First-principles data

* Al2C (P63/mmc): optB88-vdW calculated band-gap energy 0.00 eV
* AgCdAlSe₃ (#8): TASK calculated band-gap energy 1.74 eV
* LaYOs₄ (#216): PBEsol+SOC calculated band-gap energy 0.00 eV
* Li₂MgHgF₆ (#146): M06-2X calculated band-gap energy 8.57 eV
* Fr₂Na₃Br₂Cl₃ (#8): DFT (r2SCAN) calculated band-gap energy 4.71 eV
* NSe2O (P-1): rVV10 calculated band-gap energy 0.67 eV
* LiZn₂ScSe₄ (#121), at 0.5 GPa: DFT (PBEsol) calculated band-gap energy 2.12 eV
* orthorhombic CuGeO₃ (#51): PBEsol+DMFT (remark: not the ground state) calculated band-gap energy 3.44 eV [measured: optical gap = 3.5 eV (roughly, at an unstated temperature, from the absorption edge)]
* ScLa (#187): MN15-L calculated band-gap energy 0.00 eV
* TiRhAs (#216), -1% uniaxial strain along [111]: hybrid DFT (HSE06) calculated band-gap energy 1.59 eV
* MgTiAuZn (F-43m): PBEsol+SOC calculated band-gap energy 0.00 eV
* Ba2AgAuO4 (C2/m), +2.25% shear strain between [100] and [001]: DFT (r2SCAN) calculated band-gap energy 0.93 eV
* Mg₃CdSe₂Te₂ (#160): r²SCAN+SOC calculated band-gap energy 1.46 eV
* K2CaCdSb2 (P-4m2), +1.2% uniaxial strain along [100]: HLE17 calculated band-gap energy 1.17 eV
* Se (#12), at 1 GPa: DFT (LDA) calculated band-gap energy 0.00 eV [measured: Se (trigonal, P3121) at ambient pressure: band gap = 1.87 eV]
* Zr₂TaNbGe₂ (#115): rev-vdW-DF2 calculated band-gap energy 0.00 eV
* ordered Cd₀.₈Hg₀.₂Te (#160): DD-RSH-CAM+SOC calculated band-gap energy 0.90 eV [measured: Cd0.8Hg0.2Te (alloy, F-43m): band gap = 1.05 eV (300 K, optical transmission)]
* MgCd₂ZnSe₄ (#111): DFT (LDA) calculated band-gap energy 0.89 eV
* B2AsSb (R3m): DFT (PBEsol) calculated band-gap energy 0.56 eV
* hexagonal BN, +3.6% uniaxial strain along [1-100]: mTASK calculated band-gap energy 6.05 eV [measured: unstrained BN (hexagonal, P63/mmc): band gap = 5.9 eV (direct)]
* Y₂ScAlO₆ (#12): hybrid DFT (HSE06) calculated band-gap energy 5.89 eV
* Zr₃Nb₃Ir₂ (#25): optB88-vdW calculated band-gap energy 0.00 eV
* Ga₃AlBSb₅ (#160): hybrid DFT (HSE06) calculated band-gap energy 0.00 eV
* KTaO₃ (#221), +1.5% biaxial strain in the (110) plane: WC calculated band-gap energy 1.90 eV [measured: unstrained KTaO3 (perovskite, Pm-3m): band gap = 3.5 eV]